r2SCAN meta-GGA predicts that TiIrCuIn in F-43m (-0.8% biaxial strain in the (111) plane) has a volume of 15 Å³ per atom.

CHGNet 0.3.0 (machine-learned potential) predicts that Ca₂PtAu in #38 has a lowest optical phonon at the zone centre (negative if imaginary) of 45.29 cm⁻¹.

GGA-PBEsol gives SrCa3Ir2Ag2N2 in Pmna a longitudinal speed of sound in a polycrystal of 4.506 km/s, a transverse speed of sound in a polycrystal of 2.507 km/s and an elastic Debye temperature of 309.0 K.

DFT-LDA gives TaIr in #221 (remark: doubtful: the cell is unstable against strain in DFT) an elastic constant C11 of 113.5 GPa, an elastic constant C12 of 382.4 GPa and an elastic constant C44 of 70.64 GPa.

r2SCAN-L predicts that RuCu₂ in #63 has an energy of formation of 0.3 eV per atom.

DFT-LDA predicts that zinc-blende SiGe in F-43m (+1% uniaxial strain along [001]) has a volume of 21 Å³ per atom.

r2SCAN meta-GGA predicts that LuMoN₃ in #40 has a mean electron mass of 1.05 electron masses.

vdW-DF3-opt1 predicts that SrS3 in Aea2 (-2.4% biaxial strain in the (001) plane) has a hole mass (harmonic mean over directions) of 0.776 m_e.

r2SCAN meta-GGA predicts that IrCuAl₂ in #67 (at 3 GPa) has a density of states within about 0.2 eV of the Fermi level of 0.074 states/eV per atom.

rVV10 predicts that C₁₀H₁₆N₂O₈Pd in #1 has a computed smallest direct gap of 2.578 eV.

SevenNet-l3i5 (machine-learned potential) gives Dy₂CuGa in #123 (remark: not the ground state) a volume of 22 Å³ per atom.

HSE06 hybrid DFT gives BaMn₂Pb₂ in #139 a density of states within about 0.2 eV of the Fermi level of 0.167 states/eV per atom and a largest spin moment on one atom of 4.398 μB.

r2SCAN+rVV10 predicts that Sc2Rh4ZnIn in R-3m has a density of states within about 0.2 eV of the Fermi level of 0.317 states/eV per atom.

r2SCAN meta-GGA predicts that Li₂CdSiS₂Te₂ in #5 has a mean electron mass of 0.23 electron masses.

GLLB-SC gives ZnSe in #136 (+1.5% biaxial strain in the (100) plane) a hole mass (harmonic mean over directions) of 0.379 m_e. When unstrained ZnSe (F-43m) is measured, the hole mass is 0.6 m_e (density-of-states).

GGA-PBEsol gives Cs₂InH₅ in #123 a volume of 21 Å³ per atom.

HSE06 hybrid DFT gives KTlO in #12 a computed band gap of 1.9 eV.

PBEsol+SOC predicts that SiP₂ in #205 (on the lattice of GeP2) has a density of states within about 0.4 eV of the Fermi level of 0.171 states/eV per atom.

MS0 gives RhCu₄Al₅ in #12 (+4.5% biaxial strain in the (010) plane) a density of states within about 0.2 eV of the Fermi level of 0.286 states/eV per atom.

r2SCAN meta-GGA gives TiNi₃ in #11 a volume of 11 Å³ per atom. As measured, TiNi3 (P63/mmc) has a volume of 11.67 Å³/atom (diffraction).

HSE06+D3 gives Ta₂Se₅ in #59 a longest distance from Ta to its first shell of neighbours of 2.646 Å.

GGA-PBEsol predicts that Ca2Fe2Ge2N in C2/m has a density of states within about 0.2 eV of the Fermi level of 0.476 states/eV per atom.

SG4 predicts that SnHg2STe2 in P3m1 has a volume of 31 Å³ per atom.

PET-MAD-S 1.6 (machine-learned potential) gives CaGa₂Te₄ in #111 (remark: without LO-TO splitting) a top optical phonon of 235 cm⁻¹.